First-principles data

Crystal & Space group & System & expt. & Method & Calculated E_gap [eV] \\
\hline
MgSbSe3 & R-3, #148 & sheet, 3 monolayers & - & HSE06 & 1.67 \\
VGeSn & Fdd2, #43 & (010) face, 4.5 Å thick film & - & r2SCAN & 0.00 \\
Li8S3O & Pm-3m & - & - & HSE06@PBE & 4.06 \\
MgSnGeO5 & Amm2, #38 & - & - & HSE06@PBE & 3.61 \\
BaNCSCl & P21/m, #11 & (010) face, 6.9 Å thick film & - & PBE0@PBE & 5.69 \\
TiSiO4 & Cmmm & - & - & HSE06 & 2.65 \\
rubidium fluorosulfite (RbSO2F) & P21/m, #11 & (001) face, 13.6 Å thick film & - & r2SCAN+rVV10 & 4.47 \\
wurtzite zinc(II) oxide & P63mc, #186 & (10-10) face, 8.5 Å thick film & bulk ZnO (wurtzite, P63mc): band gap = 3.4 eV (300 K) & PW91 & 1.24 \\
Zr3CN2 & P21/m & - & - & revTPSS & 0.00 \\
scheelite lutetium orthovanadate & - & (001) face, 11.0 Å thick film & LuVO4 (I41/amd): optical gap = 3.76 eV (at an unstated temperature, by optical absorption, on a single crystal) & PBE & 2.54 \\
barium tungstate (BaWO4) & I41/amd, #141 & (110) face, 11.3 Å thick film & - & HSE06@PBE & 6.02 \\
LaRh2As2 & P4/nmm, #129 & (100) face, 4.3 Å thick film & bulk LaRh2As2 (tetragonal CaBe2Ge2-type, P4/nmm): band gap = 0 eV (metallic, no gap) & r2SCAN & 0.00 \\
gold monosulfide (AuS) & P63mc, #186 & - & - & LDA & 0.00 \\
In2O2ClBr & Pmm2, #25 & - & - & PBE+D3(BJ) & 2.11 \\
CaMg2Sb2 & - & (0001) film, roughly 8 Å in thickness, outermost Mg sites occupied by Zn & - & PBE & 0.32 \\
SnO2 & P3221 & - & SnO2 (rutile, P42/mnm): band gap = 3.7 eV (0 K) & optB88-vdW & 1.29 \\
portlandite CaH2O2 & - & sheet, 3 monolayers & - & HSE06@PBE & 5.34 \\
Cd2SeTe & P3m1, #156 & (11-20) face, 4.4 Å thick film & - & PBEsol & 2.20 \\
SiGe3 & P-4m2, #115 & - & - & GFN1-xTB (tight binding) & 0.20 \\
Pb4SnSe3Te2 & R3m & - & - & HSEsol & 0.78 \\
GeSi2N4 & Pm, #6 & - & - & PBE & 3.68 \\
γ-GaSe & R3m & sheet, 2 layers & GaSe (R3m): band gap = 3.5 eV (film, doped, 1 layer, 77 K, Scanning tunnelling spectroscopy) & LDA & 1.50 \\
orthorhombic germanium monoselenide & - & - & band gap = 1.16 eV (orthorhombic) & LDA & 0.59 \\
LaSi2TaO8 & I-4m2, #119 & (100) face, 10.3 Å thick film & - & PBEsol & 3.03 \\